As measured, FeAlO3 (Pna21) has a volume of 9.85 Å³/atom (298 K, diffraction). the iron aluminum oxide FeAlO₃ (R32, No. 155) was studied in rigid-ion Morse (force field), where its mean atomic volume equals 9 A^3/atom. As measured, unstrained InGaO3 (P63/mmc) has a volume of 11.42 Å³/atom (diffraction). monoclinic InGaO3 (C2/m) (-0.8% biaxial strain in the (001) plane) was studied in DFT (PBEsol), where its mean atomic volume equals 12 A^3/atom. Within DFT (LDA), Al₈Te₂Se₃S₃ (Cm, No. 8) (-2.25% biaxial strain parallel to (100), zero out-of-plane strain) is found to have a theoretical smallest valence-to-conduction band gap at the same k-point of 0.923 eV. A sheet of VCrCl6 was studied in DFT (r2SCAN), where its maximum local spin moment equals 2.768 μB. Within DFT (LDA), TiPtS₂Se₂ (P2/m, No. 10) (remark: doubtful: it includes the strain energy of another functional's geometry) is found to have a formation energy of -0.8 eV per atom. tetragonal Pt₂Si was studied in DFT (r2SCAN), where its density of states N(E) averaged over approximately EF ± 0.2 eV equals 0.236 states/eV per atom and its average Fermi velocity equals 11.08 10⁵ m/s. the bismuth ruthenium iron oxide Bi₂RuFeO₆ (R3, No. 146) (+1.2% uniaxial strain parallel to [0001]) was studied in DFT (PBEsol), where its mean atomic volume equals 12 A^3/atom. SiGe₃O₈ (Immm, No. 71) was studied in DFT (PBEsol), where its minimum optical phonon frequency ω_min at the Γ point (imaginary modes negative) equals 167.3 cm⁻¹, its average high-frequency dielectric constant equals 4.120 and its direction-averaged n(0) equals 2.030. Within DFT (PBEsol), the niobium aluminum nitride Nb₂AlN₃ (P6̄m2, No. 187) is found to have a mean atomic volume of 10 A^3/atom. Cu₂SnGeO₄ (P3̄m1, No. 164) was studied in DFT (PBEsol), where its density of states N(E) averaged over approximately EF ± 0.2 eV equals 0.339 states/eV per atom. Measurements on YFeO3 (Pnma) find a volume of 11.19 Å³/atom (diffraction). YFeO3 (Pm-3m) was studied in DFT (r2SCAN) (remark: doubtful), where its mean atomic volume equals 11 A^3/atom. Within GFN1-xTB (tight binding), WZ AlAs (-3.6% uniaxial strain parallel to [112̄0]) is found to have an elastic strain energy of 7.615 meV per atom and a σ_uniaxial (tensile > 0) of -3.275 GPa.